{"compound": "ordered Sc2S0.5Se2.5", "space_group": "C2/m", "method": "PBEsol", "calculated bandgap [eV]": 0.00}
{"compound": "Ag5Ge", "space_group": "C2/m", "method": "HISS", "calculated bandgap [eV]": 0.00}
{"compound": "ordered Cu2Sn0.5Si0.5S3", "space_group": "Cm", "system": "-3.6% biaxial strain in the (001) plane", "method": "GW (G0W0 from PBEsol)", "calculated bandgap [eV]": 0.84, "expt.": "unstrained Cu2Sn0.5Si0.5S3 (alloy, Cc): band gap = 1.4 eV"}
{"compound": "Au3NbTe4", "space_group": "P-43m", "method": "mBJ", "calculated bandgap [eV]": 1.16}